First-principles data

With PET-OMat-S+D3(BJ) (machine-learned potential), we obtain for ZrHf3O8 (C222) (ε_biax = +2% in the (010) plane, all other strains zero) an energy relative to the unstrained cell of 15.53 meV/atom and a mean in-plane stress, positive in tension of 8.363 GPa.

Calculations on PbCdSSe (R3m) (uniaxially strained by -1% along [0001]) with DFT (PBEsol) yield an energy relative to the unstrained cell of 0.406 meV/atom and a uniaxial stress, positive in tension of -0.551 GPa.

Calculations on RuSe2 (Pa-3) with DFT (PBEsol) yield a volume of 17.3 Å³/atom. As measured, it has a volume of 17.41 Å³/atom (diffraction).

With CHGNet 0.3.0 (machine-learned potential), we obtain for RuWO5 (Amm2) (biaxially strained by +2.25% in the (010) plane) a volume of 13.9 Å³/atom.